HSE06 hybrid DFT run on Zn2OCl2 [Fddd], uniaxially strained by +1.5% along [001] finished: CBM effective mass = 0.32 m₀
DFT-LDA run on ordered PbSe0.5Te0.5, two-dimensional (2D) nanosheet (remark: doubtful) finished: CBM effective mass = 0.16 m₀
HLE17 run on bismuth oxyselenide [I4/mmm], uniaxially strained by -0.8% along [100] finished: CBM effective mass = 0.21 m₀; vs lab value: unstrained Bi2O2Se (body-centred tetragonal, I4/mmm): electron mass 0.14 m_e (single crystal, in the basal plane, 10 K, ARPES)
DFT (PBEsol) run on MgAlInGeO6 [R3], with the lattice vectors of MgAlInSnO6 finished: CBM effective mass = 0.25 m₀